| formula | space group | system | method | result | experiment |
|---|---|---|---|---|---|
| half-Heusler ZrCoAs | - | - | HSE06 | calculated lowest direct bandgap 2.64 eV | - |
| Be1 Cr2 Ni1 O5 | Pbam | - | r2SCAN | volume 9.4 Å3/atom | - |
| Co9H5 | I4/mmm | - | r2SCAN | shear modulus 116 GPa; elastic modulus 297 GPa | - |
| Ga1 Sr1 Te4 Y1 | Pnma | - | r2SCAN | volume 36.9 Å3/atom | - |
| Cu1 La2 O5 Sr1 | C2/m | - | r2SCAN | theoretical density 6.13 g cm⁻³; decomposition energy ΔEd (compound minus competing phases) 114 meV per atom; cohesive energy per atom 5.89 eV/atom | - |
| K2 Mn1 Te2 | Ibam | - | r2SCAN+rVV10 | bulk elastic modulus 21 GPa | - |
| Cs1 Fe1 Mo1 O5 | Cmcm | - | r2SCAN | magnetic moment 0.00 μ_B/atom | - |
| Cr2GaGe | Cmmm | - | r2SCAN | max. atomic moment 3.38 Bohr magnetons; μ0M 0.04 T; modulus of the electron spin polarization P(EF) 29 % | - |
| Ca4TiSi4O14·5H2O | P1 | - | r2SCAN+rVV10 | ΔEf -2.40 eV/atom | - |
| Cu1 Ru2 Sn1 | Pm | - | r2SCAN | volume 14.6 Å3/atom | - |
| Ni1 O3 Te1 | R-3 | - | r2SCAN+rVV10 | volume 14.2 Å3/atom | - |
| C4 Fe1 Sc3 | Immm | - | r2SCAN | volume 11.2 Å3/atom | volume 11.16 Å³/atom (293 K, diffraction) |
| ZrReSi | P-62m | - | r2SCAN | bulk elastic modulus 221 GPa | - |
| Ba4 Mo2 O12 Re1 | R-3m | - | r2SCAN | shear modulus 62 GPa; elastic modulus 158 GPa | - |
| Al2 B1 N3 | C2 | - | r2SCAN | ΔEf -1.17 eV/atom | - |
| Ca2 Lu1 S3 | P-3m1 | - | r2SCAN | ΔEf -2.33 eV/atom | - |
| hexagonal perovskite Ba5Ta4O15 | - | - | HSE06 | calculated lowest direct bandgap 4.58 eV | - |
| Cl6 Cs2 Hg1 Mn1 | I4/mmm | - | HSE06 | volume 29.8 Å3/atom | - |
| Au1 Hf1 O5 Tl1 | P1 | - | r2SCAN | theoretical density 9.71 g cm⁻³; cohesive energy per atom 4.95 eV/atom | - |
| F6 Li2 Sn1 | P42/mnm | - | r2SCAN+U+rVV10 | volume 11.0 Å3/atom | - |
| YIrO4 | Pca21 | - | r2SCAN | max. atomic moment 0.57 Bohr magnetons; μ0M 0.00 T; FM stabilisation energy against the most favourable competing order -77.7 meV per magnetic atom | - |
| TaFeB | P-62m | double counting: fixed, bands: pbesol, kelvin: 600 | PBEsol+DMFT at 600 K with a fixed double counting, paramagnetic | DMFT spectral gap in the paramagnetic state 0.0 eV; m*/m_DFT from DMFT 1.59; DMFT-calculated electronic heat capacity coefficient per f.u. 6.4 mJ/(mol K²); largest PM-state long-lived site magnetic moment along one axis calculated with DMFT 0.48 Bohr magnetons; maximum root-mean-square z component of the instantaneous local moment in DMFT 1.77 Bohr magnetons | - |
| F1 K1 Mo1 Ni1 O4 | C2/c | - | HSE06 | calculated lowest direct bandgap 4.72 eV; calculated band gap including spin-orbit coupling 4.68 eV | - |
| Cu5 Ir3 | Cmmm | - | r2SCAN | ΔEf 0.17 eV/atom | - |